Formula & Space group & Case & experiment & Functional & Bulk modulus [GPa] \\
\hline
MnCo4Pd4 & I4/mmm & on the lattice of MnCo4Ni4 & - & PBEsol & 413 \\
tetragonal barium cobalt sodium nitride Ba$_{2}$CoNaN & P4/mmm, No. 123 & - & - & BEEF-vdW & 39 \\
rhombohedral intermetallic Pt$_{5}$Pd$_{3}$ & R$\bar{3}$m, No. 166 & - & - & SevenNet-0 (machine-learned potential) & 209 \\
tetragonal intermetallic RuTi$_{3}$Al$_{4}$ & P4/mmm, No. 123 & - & - & MACE-MPA-0 (machine-learned potential) & 149 \\
trigonal intermetallic Mg$_{6}$Ni$_{2}$Ag & P$\bar{3}$m1, No. 164 & lattice parameters set to Mg$_{6}$Ir$_{2}$Ag values & - & PBEsol & 66 \\
Mg4Ta2Pd3Pt3 & P4/mmm & - & - & HSE06 & 142 \\
orthorhombic intermetallic Pd$_{4}$Cu$_{3}$Ag$_{2}$ & Immm, No. 71 & - & - & PET-MAD-S 1.6 (machine-learned potential) & 134 \\
monoclinic intermetallic V$_{2}$Nb$_{7}$ & C2/m, No. 12 & under 2 GPa pressure & - & r2SCAN & 182 \\
rhombohedral Sr$_{2}$NaO$_{2}$I & R$\bar{3}$m, No. 166 & - & - & SevenNet-l3i5 (machine-learned potential) & 38 \\
CaLi & Pm-3m & - & - & LDA & 18 \\
cubic tantalum monophosphide & Fm$\bar{3}$m, No. 225 & - & TaP (I41md): bulk modulus 225 GPa (synchrotron XRD in a diamond anvil cell) & PET-OMat-S (machine-learned potential) & 180 \\
orthorhombic intermetallic V$_{4}$CrMo & Cmmm, No. 65 & - & - & PBEsol & 223 \\